First-principles data

NiAs-type CrTe (space group P63/mmc), (10-10) surface, 7.0 Å film; DFT-LDA; vacuum work function: 4.70 eV
LiFeI4 (space group C2/m, No. 12), 2D form, N = 2 layers; vdW-DF2; vacuum work function: 5.99 eV
niobium diselenide (space group P6_3/mmc, No. 194), 2D form, N = 2 layers; RPBE; vacuum work function: 5.46 eV; vs experimental value: NbSe2 (P63/mmc): work function 5.9 eV
C49 titanium disilicide (001) surface (space group Cmcm, No. 63), d_slab = 3.6 Å; DFT (PBE); vacuum work function: 4.33 eV; vs experimental value: TiSi2 (Fddd): work function 3.95 eV
L12 PtNi3 (111) surface, d_slab = 10.6 Å; r2SCAN meta-GGA; vacuum work function: 4.89 eV
ordered ZrSi0.5Ge0.5 (010) surface (space group Pmn2_1, No. 31), d_slab = 14.0 Å; DFT (PBEsol); vacuum work function: 2.75 eV
ordered In0.5Ga0.5Te, Hg-for-Ga substitution (Hg_Ga) in a sheet, site fraction 1/9; DFT (PBE); vacuum work function: 4.89 eV
HfRu, (110) film, about 9 Å thick, with Zr for the outermost Hf; DFT (PBEsol); vacuum work function: 3.92 eV
rutile vanadium dioxide (001) surface, d_slab = 5.7 Å; DFT (PBE); vacuum work function: 4.87 eV; vs experimental value: VO2 (P21/c): work function 4.81 eV
PdNiSi2 (010) surface (space group Pmn2_1, No. 31), d_slab = 10.7 Å; DFT (PBEsol); vacuum work function: 4.77 eV
zirconium nitride, thin (10-10)-oriented layer, ~11 Å thick, outermost N replaced by C; DFT (PBEsol); vacuum work function: 4.60 eV
ScCd3 (0001) surface (space group P6_3/mmc, No. 194), d_slab = 9.6 Å; r²SCAN+rVV10; vacuum work function: 4.05 eV